* monoclinic Cu4ZrSnTe6 (copper zirconium tin telluride) in Cm, monoclinic: MACE-MPA-0 (machine-learned potential) formation energy -0.23 eV/atom
* cubic TiRuRhIn intermetallic in F-43m, cubic: PET-OMat-S (machine-learned potential) formation energy -0.54 eV/atom
* tetragonal Sn2ZrO4 (tin zirconium oxide) in P42/mbc, tetragonal: HSE06 formation energy -2.18 eV/atom
* La2ScAlO6 in I4/m: HSE06 formation energy -3.59 eV/atom
* orthorhombic Al4SiO4 in Cmc21, orthorhombic: HSE06 formation energy -2.20 eV/atom
* orthorhombic Ba3BiAs4 (barium bismuth arsenide) in Immm, orthorhombic: BEEF-vdW (remark: doubtful: it includes the strain energy of another functional's geometry) formation energy -0.85 eV/atom
* rhombohedral NaBrI6 in R-3m, rhombohedral: HSE06 (remark: doubtful: it includes the strain energy of another functional's geometry) formation energy -0.49 eV/atom
* chalcopyrite AuInTe2: r2SCAN formation energy -0.30 eV/atom
* tetragonal MnNi6Zn intermetallic in P4/mmm, tetragonal: SevenNet-l3i5 (machine-learned potential) formation energy -0.12 eV/atom
* orthorhombic ZnNi5 intermetallic in Cmmm, orthorhombic: rVV10 formation energy -0.08 eV/atom
* Cd4Zn2S3Te3 in P3m1: HSE06 formation energy -0.66 eV/atom
* tetragonal ordered Ge0.2Sn0.8S0.4Te0.6 in I4/mmm, tetragonal: PET-MAD-S 1.6 (machine-learned potential) formation energy -0.22 eV/atom
* tetragonal CeSc2In3 intermetallic in P4/mmm, tetragonal: HSE06 (remark: doubtful: it includes the strain energy of another functional's geometry) formation energy -0.47 eV/atom
* rhombohedral LuAlB2O6 in R-3, rhombohedral: MACE-MPA-0 (machine-learned potential) formation energy -3.10 eV/atom
* trigonal LaTiSbO6 in P312, trigonal: TM formation energy -2.75 eV/atom
* trigonal RuCo3Ni4Ge4 (ruthenium cobalt nickel germanide) in P3m1, trigonal: PET-OMat-S (machine-learned potential) formation energy -0.14 eV/atom
* CaMgRh2Si2 in P-3m1: r2SCAN formation energy -0.79 eV/atom
* tetragonal MnCoIn intermetallic in I4mm, tetragonal: PBEsol formation energy 0.11 eV/atom
* monoclinic ordered Mg0.6Cd0.2Hg0.2Se0.2Te0.8 in Cm, monoclinic: MACE-MPA-0 (machine-learned potential) formation energy -0.71 eV/atom
* orthorhombic Cd3Pb2Se5 (cadmium lead selenide) in Imm2, orthorhombic: vdW-DF-cx (remark: doubtful: it relaxed to a cell whose proportions differ from the given one's by over 8%) formation energy -0.41 eV/atom
* orthorhombic In5Al2P5As2 in Imm2, orthorhombic: r2SCAN formation energy -0.45 eV/atom
* orthorhombic Ca4PbBi2O2 (calcium lead bismuth oxide) in Pmm2, orthorhombic: PBEsol formation energy -1.56 eV/atom
* monoclinic La6SbBi5 in C2/m, monoclinic: SCAN (remark: doubtful: it includes the strain energy of another functional's geometry) formation energy -1.28 eV/atom
* 2H beta-CuCNS: SevenNet-0 (machine-learned potential) formation energy 0.09 eV/atom
* monoclinic AuCu2Al intermetallic in P21/m, monoclinic: PET-OMAD-S (machine-learned potential) formation energy -0.21 eV/atom
* triclinic ordered Mg0.25Cd0.5Zn0.25Se in P1, triclinic: HSE06 formation energy -0.94 eV/atom
* orthorhombic MgNi2 intermetallic in Pnma, orthorhombic: HSE06 formation energy -0.01 eV/atom [experimental value: MgNi2 (P63/mmc): formation enthalpy = -55.3 kJ/mol (by calorimetry)]
* Cs2RuCl5Br in I4mm: PET-OMat-S (machine-learned potential) formation energy -1.40 eV/atom
* monoclinic BaMnSb2O8 in C2/m, monoclinic: r2SCAN formation energy -1.84 eV/atom
* trigonal Rb2PdNiH6 (rubidium palladium nickel hydride) in P-3m1, trigonal: MACE-MPA-0 (machine-learned potential) formation energy -0.25 eV/atom
* CaMgSn2Al in I-4m2: MACE-MPA-0 (machine-learned potential) formation energy -0.26 eV/atom
* tetragonal LiNbIrAl intermetallic in P-42m, tetragonal: WC (remark: doubtful: it includes the strain energy of another functional's geometry) formation energy -0.52 eV/atom